[r²SCAN] WHfTe (#129): volume = 24.6 Å³ per atom
[GGA-PBEsol] SnAu2Li2Sb (#115): volume = 20.8 Å³ per atom
[r²SCAN] Y2IrO6 (P21/c): shear modulus = 40 GPa, Young's modulus = 100 GPa
[r²SCAN+rVV10] Ca2O2F2 (#12), (112) facet: surface energy = 0.52 J/m²
[r²SCAN] Y3LiS4 (#221): volume = 20.7 Å³ per atom
[phonons alone in r²SCAN, at 300 K] Sn4Au3PtY4 (#215): mean free path of electrons at 300 K in r2SCAN = 14.1 nm
[r²SCAN] NiBe2O3 (#115), (101) facet, no spin (remark: may be polar): surface energy = 1.58 J/m²
[r²SCAN] ErNbRu2 (Fm-3m), (331) surface: surface energy = 2.18 J/m²
[HSE] garnet La3Li3Te2O12: theoretical band gap = 5.11 eV
[r²SCAN] WTaTlO6 (#46): volume = 15.7 Å³ per atom
[r²SCAN] ZnCdI4 (#110): density = 4.50 g/cm³, energy above competing phases = 4 meV/atom, cohesive energy = 1.98 eV/atom
[a learned potential, at 300 K with vibrations, on a structure that the potential relaxed and DFT didn't] Co8La3 (#229): volume at 300 K with vibrations by a learned potential = 16.52 Å³ per atom
[r²SCAN] SiC2 (#131), (101) facet: work function = 4.91 eV
[r²SCAN] Ti2CuBSe2 (#156): shear modulus = 53 GPa, Young's modulus = 139 GPa
[r²SCAN] VBa3KSb4 (#218): net moment = 0.00 μB per atom
[r²SCAN+rVV10] Mg3Tl2Te4 (#62): volume = 36.3 Å³ per atom
[r²SCAN] AlTi3O (#63): energy of formation = -1.39 eV per atom
[r²SCAN] CrSi2 (#139): volume = 11.6 Å³ per atom [experimental value: CrSi2 (P6422): volume = 12.02 Å³/atom (diffraction)]
[Boltzmann equation in r²SCAN+U+rVV10] Ti2NaBrCl8 (#11), temperature: 300: mean lattice thermal conductivity in r2SCAN+U with dispersion forces at 300 K = 0.60 W/(m K), lattice thermal conductivity in its worst direction at 300 K by the Boltzmann equation in r2SCAN+U = 0.50 W/(m K), ratio of the best direction's lattice thermal conductivity to the worst's at 300 K by the Boltzmann equation in r2SCAN+U = 1.54, mean width of the phonons, as a share of their frequency, at 300 K by the Boltzmann equation in r2SCAN+U = 6.56 %, share of the lattice thermal conductivity that is tunnelling between modes at 300 K by the Boltzmann equation in r2SCAN+U = 42.77 %
[DD-RSH-CAM with spin-orbit coupling] body-centered tetragonal NbO2 (#88): theoretical excess of the least direct gap over the band gap by DD-RSH-CAM = 0.16 eV
[r²SCAN] L11 PtCu (R-3m), (02-21) surface: surface energy = 1.95 J/m²
[r²SCAN] HfPtO4 (#74): energy of formation = -2.16 eV per atom
[r²SCAN] YSb3Se6 (#6): density = 5.24 g/cm³, energy above competing phases = 28 meV/atom, cohesive energy = 3.43 eV/atom
[r²SCAN] sulvanite-type TaCu3S4: bulk modulus = 42 GPa
[r²SCAN] TlSb2O6 (#136), (110) facet: work function = 5.47 eV
[HSE] YSbO3 (#148): theoretical band gap = 4.74 eV
[r²SCAN+rVV10] KSbTe (#11), (001) facet: work function = 3.51 eV
[r²SCAN] NbN (#189): shear modulus = 177 GPa, Young's modulus = 444 GPa [experimental value: NbN (hexagonal epsilon-NbN, P63/mmc): shear modulus = 200.5 GPa (ceramic, 300 K, ultrasonic interferometry); NbN (hexagonal): Young's modulus = 480 GPa]
[r²SCAN] Sc4O5F2 (#108): shear modulus = 66 GPa, Young's modulus = 172 GPa
[HSE] BiBaNa (#189): theoretical least direct gap = 0.90 eV
[r²SCAN, quasi-harmonic to first order] YCoB4 (Pbam): mean linear thermal expansion at 300 K by r2SCAN = 6.7 10⁻⁶/K, mean linear thermal expansion from 300 to 1000 K by r2SCAN = 8.4 10⁻⁶/K, mean Grüneisen parameter at 300 K by r2SCAN = 1.32, thermal pressure coefficient at 300 K by r2SCAN = 3.81 MPa/K
[r²SCAN] AgBaHSe (#129): bulk modulus = 43 GPa